DFT results

Task: estimate the DFT (PBEsol) result for rhombohedral strontium zirconium palladium arsenide (SrZrPd2As2) [R3m].
Answer: volume 21 Å³/atom

Q: What does HSE06@PBE give for In3GaSe4 [P3m1] (+2.4% uniaxial strain along [1-100], other dimensions held)?
A: The theoretical smallest direct gap is 0.724 eV.

Task: estimate the r2SCAN meta-GGA result for tetragonal BaZnAsF [P4/nmm] (-1.6% uniaxial strain along [100]).
Answer: energy relative to the unstrained cell 1.653 meV/atom and uniaxial stress, positive in tension -1.565 GPa

Task: estimate the DFT (PBEsol) result for InGaP2 [P-4m2] (on the lattice of InGaAs2) (remark: doubtful).
Answer: bulk modulus 39 GPa

Task: estimate the MACE-MPA-0 (machine-learned potential) result for FeMn2CSn [P4/mmm].
Answer: lowest optical phonon at the zone centre (negative if imaginary) 114.4 cm⁻¹

Q: What does DFT (PBEsol) give for NiAs-type PtSn [P63/mmc] (remark: without LO-TO splitting)?
A: The highest zone-center phonon frequency is 191 cm-1.

Task: estimate the MACE-MPA-0 (machine-learned potential) result for orthorhombic Ti2SiGe [Pmmm].
Answer: formation energy -0.5 eV/atom

Q: What does r2SCAN meta-GGA give for HfZrTi2Si4 [Pmmm] (at 5 GPa)?
A: The longest distance from Ti to its first shell of neighbours is 2.877 Å and the change in volume is -4.195 %.

Task: estimate the SevenNet-0 (machine-learned potential) result for InTe-I.
Answer: formation energy -0.3 eV/atom
In experiments on InTe (I4/mcm), the formation enthalpy is -71.2 kJ/mol (298.15 K, direct synthesis in a calorimetric bomb).

Task: estimate the TPSS result for cubic cerium vanadium oxide (CeVO3) [Pm-3m] (remark: doubtful).
Answer: largest spin moment on one atom 1.556 μB

Q: What does r²SCAN+rVV10 give for hexagonal Ti3Ir3GeSi2 [P-62m]?
A: The volume is 15 Å³/atom.

Q: What does DFT (PBEsol) give for Fe6Co5Pt [Pmmm]?
A: The volume is 11 Å³/atom.

Q: What does DFT (PBEsol) give for monoclinic Ge2Sb2Se2Te3 [Cm] (-2.4% biaxial strain in the (001) plane)?
A: The lattice constant a is 12.75 Å, the lattice constant b is 5.698 Å, the lattice constant c is 9.147 Å, the density is 6.360 g/cm³, the mean distance to the nearest neighbour is 2.721 Å and the shortest distance from Sb to its first shell of neighbours is 2.814 Å.

Task: estimate the HSE06 hybrid DFT result for orthorhombic lanthanum lead tantalum oxide (LaPb2TaO6) [Amm2].
Answer: theoretical smallest direct gap 4.169 eV

Q: What does vdW-DF-cx give for rhombohedral hafnium titanium oxide (HfTiO4) [R-3m] (remark: doubtful: it includes the strain energy of another functional's geometry)?
A: The formation energy is -3.3 eV/atom.
Experimentally, HfTiO4 (orthorhombic alpha-PbO2 type, disordered, Pbcn) has a formation enthalpy of -2034 kJ/mol (powder, 298 K, oxide-melt solution calorimetry with tabulated oxide enthalpies).

Q: What does DFT (PBE) give for PbZnTe2 [P3m1]?
A: The mean electron effective mass is 0.68 m_e.

Task: estimate the rev-vdW-DF2 result for SrSnO3 [Pm-3m] (at 20 GPa).
Answer: mean electron effective mass 0.24 m_e

Task: estimate the WC result for Hf3N4 [Fd-3m].
Answer: volume 13 Å³/atom
As measured, Hf3N4 (I-43d) has a volume of 10.75 Å³/atom (diffraction).

Task: estimate the DFT (PBEsol) result for ScGaAl4N6 [Cm].
Answer: theoretical band gap 3.4 eV

Q: What does r2SCAN meta-GGA give for orthorhombic Mo2RhPt intermetallic [Pmm2] (+1.6% biaxial strain in the (100) plane, other dimensions held)?
A: The density of states within about 0.2 eV of the Fermi level is 0.884 states/eV per atom.

Q: What does PBE+U give for monoclinic GdTiO3Cl [C2/m]?
A: The net magnetic moment is 1.2 μB/atom.

Q: What does DFT (PBE) give for a two-dimensional structure of ScSbSe2Te (+1% biaxial strain in its plane)?
A: The energy relative to the unstrained cell is 1.355 meV/atom and the mean in-plane stress, positive in tension is 0.854 N/m.

Q: What does DFT (PBE) give for tetragonal AgCuAl2 intermetallic [P4mm] (+3% uniaxial strain along [100], other dimensions held)?
A: The density of states within about 0.2 eV of the Fermi level is 0.374 states/eV per atom.

Task: estimate the r2SCAN meta-GGA result for MgZn3O4 [R3m].
Answer: volume 12 Å³/atom